Calculated properties

crystal & symmetry & case & experiment & theory & volume per atom [A^3/atom] \\
\hline
InTe & R3m & +2.4% biaxial strain in the (0001) plane & unstrained InTe (Fm-3m): volume 29.22 Å³/atom (diffraction) & PBE+D3(BJ) & 35.8 \\
MgTa2O6 & P42/mnm & at 8 GPa & MgTa2O6 (P42/mnm) at ambient pressure: volume 11.38 Å³/atom (diffraction) & SevenNet-0 (machine-learned potential) & 11.2 \\
18R-ZnS & R3m, #160 & - & ZnS (10-layer polytype, P63mc): volume 19.76 Å³/atom (diffraction) & Stillinger-Weber (force field) & 19.7 \\
Li2GeTeO6 & R3 & - & - & PBE & 9.8 \\